Computed values

1. scheelite-type LiGdF4: r²SCAN+rVV10 bulk modulus 87 GPa; vs experimental value: bulk modulus 76 GPa (Birch-Murnaghan fit)
2. Cl1 O3 Rb1 (space group #160): revPBE (remark: it relaxed far from the starting structure) V/N 23.3 A^3/atom; vs experimental value: volume 17.51 Å³/atom (diffraction)
3. CsCl-type CsBr (space group Pm-3m): PBE+D3 longitudinal sound speed cl 2.44 km s⁻¹, transverse sound velocity 1.41 km s⁻¹, TD 136 K; vs experimental value: longitudinal speed of sound 2.464 km/s (CsCl structure, polycrystal, derived from elastic constants and density, VRH average), transverse speed of sound 1.393 km/s (CsCl structure, polycrystal, derived from elastic constants and density, VRH average), Debye temperature 130 K (CsCl type, calorimetric)
4. δ-NbNi3: r2SCAN lattice parameter a 4.222 angstrom, b 5.068 angstrom, unit cell dimension c 4.516 angstrom; vs experimental value: a = 4.26, b = 5.116, c = 4.565 Å (diffraction, on the paper's own axes)
5. Ca1 Zn2 (space group #74): revTPSS V/N 20.2 A^3/atom
6. Mn1 O3 Y1 (space group #185): SCAN ΔHf -3.06 eV/atom
7. stannite-type Cu2CoSnS4: vdW-DF-cx (remark: without LO-TO splitting) ω_max(Γ) 331 cm⁻¹
8. O18 Pb2 Se5 V3 (space group #62): r²SCAN+U ΔHf -1.51 eV/atom
9. F5 Mo1 (space group #12): vdW-DF3-opt2 V/N 14.2 A^3/atom; vs experimental value: volume 14.65 Å³/atom (diffraction)
10. Cs2AgBiCl6 double perovskite (space group Fm-3m): HSEsol ΔHf -1.46 eV/atom
11. B2 ErAu: LDA ΔHf -0.92 eV/atom
12. hcp Er: MS2 (remark: 4f moments left out) net spin moment 0.00 μB/atom; vs experimental value: saturation moment per atom 9.1 μB (low-temperature saturation magnetization)
13. Na7Co2O6 (space group C2/c): HSE06 calculated VBM–CBM gap 1.95 eV
14. CaGeO3 perovskite (space group #62): MS2 lattice parameter a 5.278 angstrom, b 7.440 angstrom, unit cell dimension c 5.258 angstrom; vs experimental value: a = 5.27 Å (single crystal, 295 K, single-crystal XRD, on the paper's own axes)
15. jeppeite (K2Ti6O13): BEEF-vdW lattice parameter a 15.872 angstrom, b 3.820 angstrom, unit cell dimension c 9.270 angstrom, beta 100.42 °
16. Cd2 Sb2 Sr1 (space group #164): rVV10 ΔHf -0.49 eV/atom
17. Mg4 Nb2 O9 (space group #165): PBEsol ion-clamped dielectric constant 4.09
18. gray As: r²SCAN+D3 isotropic modulus of rigidity 30.2 GPa, polycrystalline elastic modulus E 73.7 GPa, ν (polycrystalline) 0.220, C11 142 GPa, C12 48.1 GPa, C13 30.6 GPa; vs experimental value: Young's modulus 75.8 GPa, C11 123.6 GPa (α-As), C12 30.3 GPa (trigonal, single crystal, 298 K), C13 62.3 GPa (α-As)
19. NaTl-type LiIn: HSEsol bulk modulus 43 GPa; vs experimental value: bulk modulus 47 GPa
20. Cs2SnI6 double perovskite: HSE06+D3 calculated VBM–CBM gap 0.77 eV
21. isoferroplatinum (FePt3): LDA μ_spin(Fe) 3.10 μB, μ_spin(Pt) 0.00 μB; vs experimental value: ordered moment 3.3 μB (Cu3Au type, for Fe, atomically ordered, neutron diffraction)
22. Ni3 Sn4 (space group #12): HSE06+D3 C33 206 GPa, C44 87.4 GPa, C66 59.8 GPa
23. B4 Fe3 Gd1 O12 (space group #155): revPBE+D3 (remark: D3 may have made this false) C33 186 GPa, C44 39.0 GPa, C66 60.4 GPa
24. Fe2 O9 Se3 (space group #176): PBE0 calculated VBM–CBM gap 4.42 eV